Simulation summary

Pb3ZrTi2O9 [Cm] (+1% biaxial strain in the (001) plane, other dimensions held) was studied in DFT-PBEsol (remark: doubtful), where its electron effective mass equals 0.92 mₑ.
Within hybrid DFT (HSE06), Pb4Se3S [Pm-3m] is found to have a theoretical min. direct gap of 0.809 eV.
MoTaTe4 (molybdenum tantalum telluride) [P-6m2, no. 187] was studied in rev-vdW-DF2, where its N(E) within ~0.2 eV of EF equals 0.546 states/eV per atom.
VFeBi [F-43m] was studied in SCAN, where its directional harmonic mean hole mass ⟨1/mh*⟩⁻¹ equals 1.029 mₑ.
Within DFT-PBE, Al4P2AsSb [Pmm2] (at 6 GPa) is found to have a theoretical band gap of 0.34 eV.
Within HSE03, InGa2AlAs4 (indium gallium aluminum arsenide) [Cm, no. 8] (lattice fixed to that of InGa2AlP4) is found to have a theoretical min. direct gap of 1.389 eV.
ZrPb2SiO6 [Amm2, no. 38] was studied in MACE-MPA-0 (machine-learned potential), where its lowest optical-branch frequency at the BZ center (negative for an imaginary mode) equals 43.07 cm^-1.
intermetallic MnRuSn4 [I422, no. 97] was studied in DFT-PBEsol, where its N(E) within ~0.2 eV of EF equals 0.532 states/eV per atom, its degree of spin polarisation around EF equals -23.61 % and its maximum atom-resolved spin moment equals 2.800 Bohr magnetons.
intermetallic RuCo [Pm, no. 6] ((001) plane strained biaxially by +0.75%) was studied in DFT (LDA), where its total magnetic moment per atom equals 0.34 Bohr magnetons per atom.
Within PBE+rVV10L, Mo2ZrVSe8 (molybdenum zirconium vanadium selenide) [P-3m1, no. 164] is found to have a total magnetic moment per atom of 0.09 Bohr magnetons per atom.
Cd3InScO6 [R3m] was studied in DFT (r2SCAN), where its electron effective mass equals 0.21 mₑ.
HgCd2SeTe2 [P3m1, no. 156] ((0001) plane strained biaxially by -0.75%) was studied in DFT (r2SCAN), where its ΔE vs. the undeformed cell equals 0.865 meV per atom and its mean in-plane stress (negative in compression) equals -0.484 GPa.
Within DFT-PBE, Sm2Mn2Fe15 [R-3m] is found to have a ΔHf of 0.04 eV/atom.
Within DFT (LDA), intermetallic Co2Fe [I4/mmm, no. 139] (remark: doubtful: it includes the strain energy of another functional's geometry) is found to have a ΔHf of 0.09 eV/atom.
Within DFT (r2SCAN), cubic antiperovskite Ba3NAs (under uniaxial strain of +1% in the [111] direction) is found to have a theoretical band gap of 0.23 eV.
Ge2BiSbTe5 [Cm, no. 8] was studied in DFT-PBE, where its theoretical band gap equals 0.00 eV.
Within DFT-PBE, a sheet of PbSnBr4 is found to have an EA of 4.32 eV.
Ga3SbS4 [I4/mmm] was studied in r2SCAN+D3(BJ), where its N(E) within ~0.2 eV of EF equals 0.422 states/eV per atom.
Hf2CN [R-3m, no. 166] (under uniaxial strain of -0.5% in the [100] direction) was studied in CHGNet 0.3.0 (machine-learned potential), where its atomic volume equals 12.1 Å^3/atom.
Within revPBE, a 2D sheet of MoSeTe (uniaxially strained in-plane by +1.5%, normal to a shortest lattice vector) is found to have a ΔE vs. the undeformed cell of 1.863 meV per atom and a uniaxial membrane stress (negative in compression) of 1.247 N/m.
β-iron monoboride was studied in DFT (r2SCAN), where its N(E) within ~0.2 eV of EF equals 0.568 states/eV per atom, its degree of spin polarisation around EF equals -43.20 % and its maximum atom-resolved spin moment equals 2.086 Bohr magnetons. Experimentally, it has an ordered moment of 1.1 μB (for Fe, 4 K, magnetisation).
Within r2SCAN+rVV10, vacancy-ordered double perovskite cesium hexaiodoplatinate(IV) ((111) plane strained biaxially by +2.4%) is found to have a theoretical min. direct gap of 0.682 eV. As measured, unstrained Cs2PtI6 (Fm-3m) has an optical gap of 1.3 eV (powder, UV-vis-NIR with integrating sphere).
Zr2NbO6 (zirconium niobium oxide) [P-3m1, no. 164] was studied in DFT-PBE, where its N(E) within ~0.2 eV of EF equals 0.664 states/eV per atom.
Within DFT-PBEsol, NBT [C2/m, no. 12] (remark: without LO-TO splitting) is found to have a maximum zone-center phonon frequency (no LO-TO splitting) of 846 cm^-1.